DFT results

r²SCAN+D3(BJ)-ATM predicts that ZnSe (I4/m, tetragonal) has a mean electronic dielectric constant ε∞ of 5.421 and a directionally averaged long-wavelength refractive index of 2.328. Measurements on ZnSe (F-43m) find an electronic permittivity of 5.9. Measurements on ZnSe (phase not stated) find a refractive index of 2.66 (single crystal, at 550 nm, cubic).

r²SCAN+D4 gives AuNa4Br2Cl (P2/m, monoclinic) a mean electronic dielectric constant ε∞ of 3.308 and a directionally averaged long-wavelength refractive index of 1.819.

AM05 gives AgSrPO4 (I-4, tetragonal) a mean electronic dielectric constant ε∞ of 2.754, a directionally averaged long-wavelength refractive index of 1.660 and a birefringence (ne − no) of -0.027.

PBEsol predicts that AuLi5O2Te (P4/mmm, tetragonal) (remark: doubtful) has a mean electronic dielectric constant ε∞ of 5.076 and a directionally averaged long-wavelength refractive index of 2.253.

SOGGA gives AgC2N3 (Cmcm) a mean electronic dielectric constant ε∞ of 3.623 and a directionally averaged long-wavelength refractive index of 1.903.

HLE16 predicts that AlAgTe2 (I-42d, tetragonal) (uniaxial [110] strain of +1.6%, laterally clamped) has a mean electronic dielectric constant ε∞ of 6.162 and a directionally averaged long-wavelength refractive index of 2.482.

PBEsol predicts that Cs3KAu2As2 (Pm) (remark: doubtful) has a mean electronic dielectric constant ε∞ of 7.533 and a directionally averaged long-wavelength refractive index of 2.745.

PBEsol gives MgCaSrPSb (Cmc21, orthorhombic) (remark: doubtful) a mean electronic dielectric constant ε∞ of 9.474, a mean κ_lat (T = 300 K) of 2.630 W/mK, a direction-averaged lattice contribution to the thermal conductivity at room temperature with every element isotopically pure of 2.653 W/mK and a directionally averaged long-wavelength refractive index of 3.078.

PBEsol predicts that Ti2HfBa3O9 (P-3m1, trigonal) has a mean electronic dielectric constant ε∞ of 5.925, a directionally averaged long-wavelength refractive index of 2.434 and a birefringence (ne − no) of -0.008.

PBEsol gives Sr4SbPBr2 (I-4m2, tetragonal) (under 4 GPa) (remark: doubtful) a mean electronic dielectric constant ε∞ of 8.022 and a directionally averaged long-wavelength refractive index of 2.832.

LDA gives RbMgSb (P4/nmm) (at 1.5 GPa) (remark: doubtful) a mean electronic dielectric constant ε∞ of 7.771 and a directionally averaged long-wavelength refractive index of 2.788.

r²SCAN predicts that Ba5P4 (Cmce, orthorhombic) has a mean electronic dielectric constant ε∞ of 8.182 and a directionally averaged long-wavelength refractive index of 2.860.

PBEsol gives Li2MgGeSe4 (I-4) a mean electronic dielectric constant ε∞ of 5.459, a directionally averaged long-wavelength refractive index of 2.336 and a birefringence (ne − no) of 0.093.

r²SCAN predicts that Ga2Li2S3Se (C2, monoclinic) has a mean electronic dielectric constant ε∞ of 4.768 and a directionally averaged long-wavelength refractive index of 2.184.

EV93 gives CuCNTe (R3m) a mean electronic dielectric constant ε∞ of 5.095 and a directionally averaged long-wavelength refractive index of 2.257.

r²SCAN+D3(BJ) gives ilmenite-type SnMgO3 (R-3, rhombohedral) a mean electronic dielectric constant ε∞ of 3.557, a directionally averaged long-wavelength refractive index of 1.886 and a birefringence (ne − no) of -0.088.

PBEsol predicts that ordered AlAs0.4Sb0.6 (I-4m2, tetragonal) (remark: doubtful) has a mean electronic dielectric constant ε∞ of 11.53, a mean κ_lat (T = 300 K) of 26.15 W/mK, an in-plane (⊥ c) lattice thermal conductivity at room temperature of 29.75 W/mK, a direction-averaged lattice contribution to the thermal conductivity at room temperature with every element isotopically pure of 26.52 W/mK and a directionally averaged long-wavelength refractive index of 3.396.

AM05 predicts that ordered BeTe0.25Se0.75 (Amm2, orthorhombic) has a mean electronic dielectric constant ε∞ of 6.184 and a directionally averaged long-wavelength refractive index of 2.487.

r²SCAN gives PbCaF6 (R-3, rhombohedral) a mean electronic dielectric constant ε∞ of 2.161, a directionally averaged long-wavelength refractive index of 1.470 and a birefringence (ne − no) of 0.016.

PBEsol gives RbKNb2O6 (I4mm) a mean electronic dielectric constant ε∞ of 5.692 and a directionally averaged long-wavelength refractive index of 2.386.

PBEsol predicts that AlGa4In2P7 (Imm2, orthorhombic) (+1% [100] uniaxial strain) (remark: doubtful) has a mean electronic dielectric constant ε∞ of 10.55 and a directionally averaged long-wavelength refractive index of 3.248.

LDA gives SrBa2O3 (Cmcm, orthorhombic) (under 6 GPa) a mean electronic dielectric constant ε∞ of 4.571 and a directionally averaged long-wavelength refractive index of 2.138.

r²SCAN+D3(BJ) gives MoN2 (P6422) (remark: doubtful) a mean electronic dielectric constant ε∞ of 13.18 and a directionally averaged long-wavelength refractive index of 3.630.

r²SCAN gives CaCs2Br2I2 (I4/mmm, tetragonal) a mean electronic dielectric constant ε∞ of 2.878, a directionally averaged long-wavelength refractive index of 1.696 and a birefringence (ne − no) of 0.015.

PBEsol gives Al2Ag2S2TeSe (P1, triclinic) (remark: doubtful) a mean electronic dielectric constant ε∞ of 7.272 and a directionally averaged long-wavelength refractive index of 2.697.

r²SCAN gives PtRuTiHfSb2 (Cc, monoclinic) (remark: doubtful) a mean electronic dielectric constant ε∞ of 16.73 and a directionally averaged long-wavelength refractive index of 4.090.

PBEsol gives In2P2S2Te3Se3 (P1, triclinic) (remark: doubtful) a mean electronic dielectric constant ε∞ of 9.900 and a directionally averaged long-wavelength refractive index of 3.146.

PBEsol gives HgMgAg2F6 (R-3, rhombohedral) (remark: doubtful) a mean electronic dielectric constant ε∞ of 3.434 and a directionally averaged long-wavelength refractive index of 1.853.

PBEsol gives Zn2Si2P3Sb (C2, monoclinic) (remark: doubtful) a mean electronic dielectric constant ε∞ of 12.65 and a directionally averaged long-wavelength refractive index of 3.557.

PBEsol gives Sr3CaSO3 (Amm2) a mean electronic dielectric constant ε∞ of 4.330 and a directionally averaged long-wavelength refractive index of 2.081.

PBEsol predicts that Zn4Li4As3P (Cm, monoclinic) (remark: doubtful) has a mean electronic dielectric constant ε∞ of 13.38 and a directionally averaged long-wavelength refractive index of 3.659.

PBEsol predicts that MgRbAs (P4/nmm, tetragonal) (remark: doubtful) has a mean electronic dielectric constant ε∞ of 7.112, a mean κ_lat (T = 300 K) of 2.991 W/mK, an in-plane (⊥ c) lattice thermal conductivity at room temperature of 3.892 W/mK, a κph ∥ c at room temperature of 1.188 W/mK, a direction-averaged lattice contribution to the thermal conductivity at room temperature with every element isotopically pure of 3.047 W/mK and a directionally averaged long-wavelength refractive index of 2.667.